First-principles data

| compound | symmetry | system | method | remark | result | measured |
|---|---|---|---|---|---|---|
| åkermanite (Ca₂MgSi₂O₇) | - | - | r2SCAN+D3 | of the electrons alone, at long wavelengths | refraction index 1.66; optical anisotropy Δn 0.00825 | refractive index = 1.63 (akermanite, at 589 nm, single value for birefringent crystal), size of the birefringence = 0.007 (akermanite, at 589 nm) |
| KNb3O8 | Cmcm | - | r2SCANh | - | average volume per atom 15 Å³ per atom | volume = 14.91 Å³/atom (diffraction) |
| BaMn₂Sb₂ | I4/mmm, tetragonal | - | revPBE+D3 | D3 may have made this false | a 4.307 angstrom; unit-cell parameter c 14.008 angstrom | a = 4.397, c = 14.33 Å (tetragonal ThCr2Si2-type, single crystal, 300 K, single-crystal XRD) |
| GdRh | Pm-3m | - | BEEF-vdW | - | Gd spin magnetic moment m_s 6.97 μB; Rh spin magnetic moment m_s 0.10 μB | - |
| CsGeI₃ | R3m, rhombohedral | - | PBEsol | - | formation energy per atom -0.8 eV per atom | - |
| Sr3Cr2O8 | R-3m | - | r2SCAN+rVV10 | - | average volume per atom 14 Å³ per atom | volume = 13.89 Å³/atom (diffraction) |
| PdIn | Pm-3m | - | r2SCAN | - | a 3.267 angstrom | a = 3.246 Å (CsCl type) |
| CdO | Fm-3m | - | HSEsol | - | Debye temperature (Θ_D) 373 K | Debye temperature = 255 K (NaCl type, 298 K, diffraction, X-ray Debye-Waller factors) |
| Th3P4-type La₃Se₄ | - | - | AM05 | - | formation energy per atom -2.0 eV per atom | formation enthalpy = -1340 kJ/mol (298 K) |
| TiAu₂ | I4/mmm, tetragonal | - | r2SCAN | - | average volume per atom 17 Å³ per atom | volume = 16.74 Å³/atom (diffraction) |
| rutile MgF₂ | P4₂/mnm, tetragonal | - | PBE0 | - | theoretical E_gap 10.2 eV | band gap = 12.0 eV |
| Cu2ZnSiS4 | Pmn21 | - | revTPSS | - | formation energy per atom -0.5 eV per atom | - |
| hexagonal close-packed Y | - | - | r2SCAN | - | magnetic moment per atom 0.7 μB per atom | - |
| Cs₂PdSe₈ | I4₁/acd, tetragonal | structure from r2SCAN with the rVV10 vdW correction | HSE06 | - | theoretical E_gap 2.0 eV | - |
| CsCl-type TiFe | - | - | r2SCAN+rVV10 | - | energy of cohesion 5.16 eV per atom | - |
| spinel CdCr₂S₄ | Fd3̄m, cubic | - | r2SCAN+D4 | - | Cr spin magnetic moment m_s 2.79 μB | ordered moment = 3 μB (normal cubic spinel, single crystal, for Cr, 2 K, SQUID magnetometry) |